CaCdSb (calcium cadmium antimonide) (P6̄2m, hexagonal) by revPBE -> theoretical band-gap energy 0.00 eV
In₂Te₅ (diindium pentatelluride) (I4/m, tetragonal) by GW (G₀W₀@PBE) (remark: doubtful: the k-points may have missed a band edge, or a crossing of bands) -> theoretical band-gap energy 1.22 eV
B6O (R-3m), -3% uniaxial strain along [0001] by DFT (PBEsol) -> theoretical band-gap energy 1.89 eV
GeSiAs₂Cl₂ (C2, monoclinic) by PBE+D3 -> theoretical band-gap energy 0.99 eV
ordered Zr₀.₅Ti₀.₅O₂ (P2₁/m, monoclinic) by PBEsol+U -> theoretical band-gap energy 3.32 eV; vs measured: Zr0.5Ti0.5O2 (alloy, Pbcn): band gap 3.65 eV (diffuse reflectance at room temperature)
ZnSnO3 (R3c) by HSE06 hybrid DFT -> theoretical band-gap energy 2.73 eV; vs measured: band gap 3.4 eV
zinc-blende ZnS (F-43m), at 2 GPa by GW (G₀W₀@PBE) -> theoretical band-gap energy 3.23 eV; vs measured: ZnS (cubic, F-43m) at ambient pressure: band gap 3.8 eV (single crystal)
La2FeVO6 (P4/mmm) by DFT (PBE) -> theoretical band-gap energy 0.00 eV
CuBiS2 (R-3m), on the lattice of CuBiSe2 by DFT (PBEsol) -> theoretical band-gap energy 0.32 eV; vs measured: unstrained CuBiS2 (Pnma): band gap 1.65 eV (approximate value)
ordered Na₀.₇₅Li₀.₂₅S (P3̄m1, trigonal), -1.2% equibiaxial strain in (0001) by HSE06@PBE -> theoretical band-gap energy 2.33 eV
ScSbSeTe₂, two-dimensional crystal, ε_biax = -2.4% in plane by HSE06 hybrid DFT -> theoretical band-gap energy 1.42 eV
InGa₂Al₃Sb₆ (indium gallium aluminum antimonide) (Cm, monoclinic) by PBE0@PBE -> theoretical band-gap energy 1.87 eV
La₂ScInO₆ (lanthanum scandium indium oxide) (P2₁/c, monoclinic), -1.2% equibiaxial strain in (001) by HSEsol -> theoretical band-gap energy 5.98 eV
cinnabar (mercury sulfide), -3% equibiaxial strain in (0001) by HSE06 hybrid DFT -> theoretical band-gap energy 1.75 eV; vs measured: unstrained HgS (α (cinnabar, hexagonal), P3121): band gap 2.0 eV
ordered CdSe₀.₂₅Te₀.₇₅ (P3m1, trigonal), -2% equibiaxial strain in (0001) by GLLB-SC -> theoretical band-gap energy 0.83 eV
Hf₃GeO₈ (Pm3̄m, cubic), lattice parameters set to Hf₃ZrO₈ values by DFT (PBE) -> theoretical band-gap energy 0.00 eV
Co₃PdPt₂ intermetallic (P3m1, trigonal) by revPBE -> theoretical band-gap energy 0.00 eV
TaRuO₄ (tantalum ruthenium oxide) (Pmmm, orthorhombic) by HSE06 hybrid DFT -> theoretical band-gap energy 0.00 eV
LaYScAlO6 (I-4) by rSCAN -> theoretical band-gap energy 4.05 eV
RbCuVN₂ (rubidium copper vanadium nitride) (P4̄m2, tetragonal), lattice parameters set to KCuVN₂ values by DFT-LDA -> theoretical band-gap energy 0.00 eV
HfZr₂Nb₂N₅ (hafnium zirconium niobium nitride) (R3m, rhombohedral), P = 12 GPa by r2SCAN+SOC -> theoretical band-gap energy 0.00 eV
ordered Hf₀.₂₅Zr₀.₇₅O₂ (Cmmm, orthorhombic) by DFT-LDA -> theoretical band-gap energy 3.26 eV
InGa2N3 (P63mc), -1.5% biaxial strain in the (0001) plane, other dimensions held by HSE06@PBE -> theoretical band-gap energy 1.57 eV
Rb₂YAuCl₆ (rubidium yttrium gold chloride) (Fm3̄m, cubic) by WC -> theoretical band-gap energy 2.25 eV